RbAuSe (Cmcm) | GGA-PBEsol | average volume per atom: 32.0 A^3/atom; vs observed: volume = 31.76 Å³/atom (diffraction)
MgCuAs (P6_3/mmc) | GGA-PBEsol | average volume per atom: 16.8 A^3/atom; vs observed: MgCuAs (P4/nmm): volume = 16.31 Å³/atom (diffraction)
Bi2S2BrCl (Pmm2) | SevenNet-l3i5+D3(BJ) (machine-learned potential) (remark: doubtful: it relaxed to a cell whose proportions differ from the given one's by over 8%) | average volume per atom: 28.4 A^3/atom
wurtzite GaP (P63mc) | GGA-PBEsol | average volume per atom: 20.1 A^3/atom; vs observed: GaP (F-43m): volume = 20.24 Å³/atom (diffraction)
BeCdSi2As4 (I-4) | LDA | average volume per atom: 20.6 A^3/atom
Ni4Mg3In5 (P-43m) | OFR2 | average volume per atom: 18.8 A^3/atom
Y6BiO12 (R-3), -0.8% uniaxial strain along [0001] | r²SCAN | average volume per atom: 13.9 A^3/atom
SrO (Pm-3m) | PET-OMAD-S (machine-learned potential) | average volume per atom: 14.6 A^3/atom; vs observed: SrO (Fm-3m): volume = 14.99 Å³/atom (diffraction)
AgGa7 (Fm-3m) | PET-OMat-S (machine-learned potential) | average volume per atom: 18.8 A^3/atom
HgSiSe (Pmn2_1) | GGA-PBEsol | average volume per atom: 21.9 A^3/atom
Ag2Sb (C2/c) | GGA-PBEsol | average volume per atom: 19.7 A^3/atom
Mg5TeSe4 (Immm) | GGA-PBEsol | average volume per atom: 21.3 A^3/atom
Cu2ZnGeSeS2Te (Cm) | PET-MAD-S 1.6 (machine-learned potential) | average volume per atom: 21.4 A^3/atom
LiO (C2/m) | GGA-PBEsol | average volume per atom: 8.8 A^3/atom; vs observed: LiO (P63/mmc): volume = 8.47 Å³/atom (diffraction)
MgZnO2 (Pmmn), -1.5% biaxial strain in the (100) plane | LDA | average volume per atom: 9.0 A^3/atom
MgZn3S2Te2 (C2), -1.6% uniaxial strain along [100] | HSE | average volume per atom: 24.8 A^3/atom
FeC2 (Immm) | r²SCAN | average volume per atom: 7.8 A^3/atom
MgLaAg2Zn2 (P-3m1) | GGA-PBEsol | average volume per atom: 20.2 A^3/atom
Pb3HgTe4 (Pm) | r²SCAN+rVV10 | average volume per atom: 39.4 A^3/atom
Sn3PO4F3 (R3) | r²SCAN+rVV10 | average volume per atom: 16.6 A^3/atom; vs observed: volume = 17.34 Å³/atom (diffraction)
ScRhNi2 (P4/mmm) | SevenNet-0 (machine-learned potential) | average volume per atom: 13.7 A^3/atom
Hf2H4SeS3 (Cm) | r²SCAN+D3(BJ) | average volume per atom: 19.6 A^3/atom
ScInS2 (P6_3/mmc) | GGA-PBEsol | average volume per atom: 21.4 A^3/atom
TiRu2RhAl2 (Cmmm) | MACE-MPA-0 (machine-learned potential) | average volume per atom: 13.9 A^3/atom